Computed values

ZnIn2GeN4 (I-42m, No. 121); HSE06; calculated energy gap: 1.52 eV
ordered Ga1.5Al0.5O3 (Cm, No. 8); HSE06; calculated lowest direct bandgap: 4.61 eV; calculated fundamental gap including spin–orbit effects: 4.56 eV; vs measured: Ga1.5Al0.5O3 (alloy, monoclinic beta, C2/m): band gap 5.15 eV (film, XPS energy loss onset)
ReAlSi (Fdd2, No. 43); r2SCAN; atomic volume: 13.4 Å³/atom
Ni5O4S (P6_3/mmc, No. 194); r2SCAN; ρ_calc: 6.54 g/cm^3; decomposition energy (negative if stable): 86 meV atom⁻¹; atomisation energy per atom: 4.70 eV atom⁻¹
SmLu3O6 (Ia-3, No. 206); r2SCAN (remark: 4f levels left out); calculated energy gap: 4.22 eV
Na2Si2O5 (P21); r2SCAN; shear modulus μ: 36 GPa; modulus of elasticity in tension: 86 GPa; vs measured: Na2Si2O5 (amorphous): shear modulus 22.9 GPa, Young's modulus 60.3 GPa
Tb2Au2Sn (P4/mbm, No. 127); r2SCAN, from the optical spectrum; Drude plasma frequency: 4.34 eV
ordered Mg0.75Cd0.25Se0.125S0.875 (I4/mmm, No. 139); r2SCAN; atomic volume: 18.8 Å³/atom
AlCrP2O2N4 (P-1), temperature: 300, grain: 20; Boltzmann equation in r2SCAN; mean relative spectral width of the phonon modes at 300 K from Boltzmann transport theory at the r²SCAN level: 0.45 %; coherence fraction κC/(κP + κC) at 300 K from r2SCAN BTE calculations: 0.79 %
vacancy-ordered double perovskite Cs2PtI6, carriers: holes; HSE06; HSE06 hole effective mass along the lightest direction: 1.43 m_0; HSE06 hole effective mass along the heaviest direction: 1.43 m_0; density of states effective mass of holes calculated with the HSE06 hybrid functional: 2.58 m_0; assured DOS mass md* for holes from HSE06: 2.58 m_0; valence-band Nv*K* at the HSE06 level: 2.4; assured p-type complexity factor at the HSE06 level: 2.4
AgAuGa2Te4 (I-4, No. 82); r2SCAN+rVV10; ρ_calc: 6.65 g/cm^3; decomposition energy (negative if stable): 21 meV atom⁻¹; atomisation energy per atom: 3.14 eV atom⁻¹
BaSnW2O8 (P2_1, No. 4); HSE06; calculated lowest direct bandgap: 4.24 eV; calculated fundamental gap including spin–orbit effects: 3.99 eV
Cs3Ag (P2_1/m, No. 11); r2SCAN; atomic volume: 79.9 Å³/atom
ZrSn2O6 (Cmmm, No. 65); r2SCAN; fraction of the positive contribution to thermal expansion canceled by modes with negative Grüneisen parameters at 300 K (r2SCAN): 20 %; ratio of lattice thermal conductivity to coefficient of linear thermal expansion at 300 K (r2SCAN): 8.68 MW/m
ZnAlNOF6(20-1) surface (C2/m, No. 12); r2SCAN+rVV10; specific surface energy: 0.53 J m-2
YPdGeSi (Cmcm), (111) surface; r2SCAN+rVV10 (remark: perhaps lowered by a distortion); specific surface energy: 1.29 J m-2
CuIn2AsS2 (I-4m2, No. 119); HSE06; calculated energy gap: 0.64 eV
LaTe3 (Cmcm, No. 63); r2SCAN+rVV10; ρ_calc: 6.70 g/cm^3; decomposition energy (negative if stable): -12 meV atom⁻¹; atomisation energy per atom: 4.19 eV atom⁻¹; DOS at the Fermi level: 0.20 per eV per atom; vs measured: density 6.88 g/cm³ (orthorhombic (pseudotetragonal))
Ti3W2MoC6 (R-3m, No. 166); r2SCAN; E_form: -0.57 eV atom⁻¹
Y4PtAu3Sn4 (P-43m); r2SCAN; r2SCAN electron-phonon resistivity at 300 K in the lowest-resistivity direction: 26.89 μΩ-cm; ratio of the largest to the smallest principal resistivity calculated with r2SCAN: 1.00; phonon-limited resistivity at 77 K from the Ziman formula (r2SCAN): 4.58 μΩ-cm; phonon-limited (1/ρ)(dρ/dT) at T = 300 K from r2SCAN: 0.355 % per K; Drude relaxation time at 300 K (r2SCAN): 23.4 fs; r2SCAN plasma frequency: 2.79 eV
SrNb2O4 (Pbcm, No. 57); r2SCAN; E_form: -2.89 eV atom⁻¹
Ti2O3 (C2/m, No. 12); r2SCAN; bulk modulus B0: 193 GPa; vs measured: Ti2O3 (α-Al2O3 type, R-3c): bulk modulus 206.1 GPa (300 K, isothermal, Hill average of single-crystal constants, ultrasonic pulse)
Ir3Ge (I4/mcm, No. 140); r2SCAN; shear modulus μ: 119 GPa; modulus of elasticity in tension: 315 GPa
Cs2TlAs4P3 (Cc), (11-1) surface; r2SCAN+rVV10; specific surface energy: 0.16 J m-2